DFT results

Within DFT-r2SCAN, LaB6 (Pm-3m) is found to have a volume per atom of 10.2 Å^3/atom. When it is measured, the volume is 10.26 Å³/atom (diffraction).

Within DFT-PBEsol, ZrC (P6_3/mmc) is found to have a density of states within about 0.2 eV of the Fermi energy of 0.098 states/eV per atom.

ordered Ge0.125Si0.875 (P-43m) was studied in r2SCAN0, where its calculated band gap equals 1.73 eV.

Within PET-OMat-S (machine-learned potential), YIn3Si2 (P6/mmm) (remark: without LO-TO splitting) is found to have a highest Γ-point phonon frequency of 242 cm-1.

ordered Sc0.5In0.5N (R-3m) (+0.75% biaxial strain in the (0001) plane) was studied in WC, where its volume per atom equals 12.0 Å^3/atom.

Within PBE+SOC, B2 CoAl is found to have a density of states within about 0.2 eV of the Fermi energy of 0.447 states/eV per atom and a ⟨v_F⟩ of 3.074 10⁵ m/s.

Within DFT-r2SCAN, InAs (+2.25% biaxial strain in the (110) plane, other dimensions held) is found to have a lowest zone-center optical phonon frequency (negative if imaginary) of 195.6 cm-1.

In4BSc3N8 (P3m1) was studied in revTPSS, where its formation energy from the elements equals -0.44 eV per atom.

A 2D sheet of GeS (+1% biaxial strain in its plane) was studied in DFT-PBE, where its average nearest-neighbor distance ⟨d_NN⟩ equals 2.421 Å, its distance between the outermost atomic planes equals 2.559 Å, its minimum first-shell coordination distance d_min of S equals 2.421 Å and its longest S–X distance (X = first-shell neighbor) equals 2.477 Å.

ordered AlAs0.5P0.5 (Imm2) was studied in PET-OMAD-S (machine-learned potential), where its volume per atom equals 17.2 Å^3/atom.

Within r2SCAN+D3(BJ), ordered W0.5Mo0.5SSe (Pm) is found to have a formation energy from the elements of -0.85 eV per atom.

TiS3 (P21/m) was studied in r2SCAN+D3(BJ), where its Ti-site bond length averaged over the 8 nearest neighbours equals 2.515 Å.

NiAs-type VP (P63/mmc) was studied in DFT-PBE, where its D_calc equals 5.094 g/cm^3, its average nearest-neighbor distance ⟨d_NN⟩ equals 2.395 Å, its cell parameter a equals 3.137 Å, its unit cell dimension c equals 6.267 Å and its P-site bond length averaged over the 6 nearest neighbours equals 2.395 Å. In the lab, VP (P63/mmc) shows a density of 4.7 g/cm³ (hexagonal) and a = 3.18, c = 6.22 Å (powder X-ray diffraction).

ordered IrCl0.5Br2.5 (Amm2) was studied in DFT-HSE06, where its calculated lowest direct band-gap energy E_dir equals 2.496 eV.

Within DFT-PBE, Heusler MnFe2Ge is found to have a volume per atom of 11.5 Å^3/atom.

Within HSE06@PBE, GaBPSb (P3m1) (+0.8% biaxial strain in the (10-10) plane) is found to have a calculated band gap of 1.12 eV.

L12 ScGa3 was studied in MACE-MPA-0 (machine-learned potential), where its Hill-averaged shear modulus G_H equals 43.19 GPa, its E_VRH equals 110.7 GPa, its second-order elastic constant C11 equals 134.5 GPa, its second-order elastic constant C12 equals 59.24 GPa, its second-order elastic constant C44 equals 47.35 GPa and its ν_H equals 0.281.

M'-DyTaO4 was studied in DFT-PBEsol (remark: not the ground state; doubtful), where its calculated band gap equals 0.00 eV.

ordered InP0.25As0.75 (Pc) was studied in MACE-MPA-0 (machine-learned potential), where its bulk modulus B_0 equals 57 GPa.

HgZnS2 (R3m) (+2% biaxial strain in the (0001) plane) was studied in DFT (LDA) (remark: without LO-TO splitting), where its highest Γ-point phonon frequency equals 334 cm-1.

Within HSEsol, a 2D sheet of MoSnS4 is found to have a calculated band gap of 0.00 eV.

Ga2SeS (P63mc) (+2% uniaxial strain along [1-100], other dimensions held) was studied in PBE+D3, where its hole eff. mass (directional harmonic avg.) equals 0.301 m_0, its strain energy per atom equals 2.886 meV per atom and its uniaxial stress (+ tensile, − compressive) equals 1.779 GPa.

Within PET-OMAD-S+D3(BJ) (machine-learned potential), SiS2 (P2_1/c) (+0.5% biaxial strain in the (100) plane) is found to have a volume per atom of 21.0 Å^3/atom. As measured, unstrained SiS2 (I-42d) has a volume of 21.34 Å³/atom (diffraction).

A 2D sheet of ZrSe2 was studied in PW91, where its conduction band minimum below the vacuum level equals 5.17 eV.